compound & space group & case & method & remark & result & observed \\
\hline
CaLu$_{2}$Se$_{4}$ & R$\bar{3}$m & - & HSE06+D3 & - & calculated energy band gap 2.34 eV & - \\
TaVTe & P4/nmm & no spin & r2SCAN+rVV10 & - & E$_{f}$ -0.15 eV per atom & - \\
Ca$_{2}$PdTiO$_{6}$ & P2$_{1}$/c & - & DFT-r2SCAN & without LO-TO splitting & highest Γ-point phonon frequency 747 cm-1 & - \\
CaNiGeH & P4/nmm & - & DFT-r2SCAN & - & theoretical density 4.67 g cm⁻³; formation energy with respect to competing phases 30 meV/atom; crystal binding energy relative to isolated atoms 3.81 eV per atom; Fermi-level density of states 0.32 per eV per atom & - \\
ScSbO4 & Cmmm & - & DFT-r2SCAN & - & cell volume per atom 11.9 A^3/atom & - \\
O3-potassium chromite & - & - & r2SCAN+U+rVV10 & - & E$_{f}$ -2.16 eV per atom & - \\
bismuth phosphate & P2$_{1}$/m & - & DFT-r2SCAN & - & cell volume per atom 13.6 A^3/atom & volume 13.44 Å³/atom (diffraction) \\
ScInF6 & Fm-3m & - & DFT-r2SCAN & - & E$_{f}$ -3.52 eV per atom & - \\
Ga4Se3S & P3m1 & - & DFT-HSE06 & - & calculated energy band gap 1.80 eV & - \\
LiI$_{3}$ & P4$_{2}$/mcm & - & r2SCAN+D4 & - & magnetization M 0.00 μB/atom & - \\
Ba$_{2}$ZrTiS$_{6}$ & P2$_{1}$ & no spin & r2SCAN+rVV10 & - & cell volume per atom 23.7 A^3/atom & - \\
HfTi$_{2}$O & Cmmm & - & DFT-PBEsol & - & magnetization M 0.00 μB/atom & - \\